First-principles data

r2SCAN+rVV10 gives Co$_{3}$Ni$_{4}$RuSi$_{4}$ (space group Pm) a magnetization M of 0.33 μ_B/atom. PET-OMat-S (machine-learned potential) predicts that CoRhAs2 (space group P-3m1) has a lowest optical-branch frequency at the BZ center (negative for an imaginary mode) of 93.27 1/cm. rev-vdW-DF2 gives iodine(III) chloride (space group P$\bar{1}$) (pressurized to 0.5 GPa) an average electron effective mass of 0.53 m₀. r2SCAN meta-GGA gives ZnAu (space group P4/mmm) (on the lattice of TaAu) an average nearest-neighbor distance of 2.885 Å and an average Zn-site bond length (12 nearest neighbors) of 2.903 Å. r2SCAN meta-GGA gives MnTiW (space group I4mm) (+2% (110) biaxial strain) an atomic volume of 14.4 Å^3/atom. DFT (PBEsol) predicts that Zr5Al2C2N (space group R-3m) has an atomic volume of 15.9 Å^3/atom. PET-MAD-S 1.6 (machine-learned potential) predicts that Al$_{3}$Cu$_{3}$Ru (space group R3m) (+2% [11$\bar{2}$0] uniaxial strain) has a total energy per atom referenced to zero strain of 1.791 meV atom⁻¹ and a uniaxial stress σ (positive in tension) of 2.066 GPa. DFT (PBEsol) predicts that MnFe2PdNi2 (space group Pmmm) has a magnetization M of 0.00 μ_B/atom. optPBE-vdW gives AsS$_{2}$ (space group C2/m) (+1% [010] uniaxial strain) an atomic volume of 24.5 Å^3/atom. DFT (PBEsol) gives AlCuPt$_{2}$ (space group P2/m) a calculated band-gap energy of 0.00 eV. DFT-LDA predicts that Fe (space group Fm-3m) (+1% uniaxial strain along [111]) has a density of states within about 0.2 eV of the Fermi energy of 1.621 states/eV per atom, a mean Fermi velocity ⟨v$_{F}$⟩ of 3.772 10⁵ m/s and a spin polarization P close to the Fermi level of -6.19 %. SevenNet-0 (machine-learned potential) predicts that Ag$_{7}$Cr (space group I4/mmm) (remark: not the ground state) has a bulk modulus B$_{0}$ of 89 GPa. r2SCAN meta-GGA predicts that FeNiSb$_{2}$Zr$_{4}$ (space group Pm) (at the lattice parameters of Zr$_{4}$FeNiAs$_{2}$) has a density of states within about 0.2 eV of the Fermi energy of 0.701 states/eV per atom. SevenNet-0 (machine-learned potential) predicts that ordered In$_{0.2}$Ga$_{0.4}$Al$_{0.4}$P (space group C222$_{1}$) has an atomic volume of 21.8 Å^3/atom. vdW-DF gives N$_{2}$SSbZr$_{4}$ (space group P$\bar{6}$m2) a density of states within about 0.2 eV of the Fermi energy of 0.381 states/eV per atom. As measured, unstrained Al2O5Si (P-1) has a volume of 9.17 Å³/atom (diffraction). PET-MAD-S 1.6 (machine-learned potential) gives kyanite (Al$_{2}$O$_{5}$Si) (space group P$\bar{1}$) (+2% (001) biaxial strain) an atomic volume of 9.5 Å^3/atom.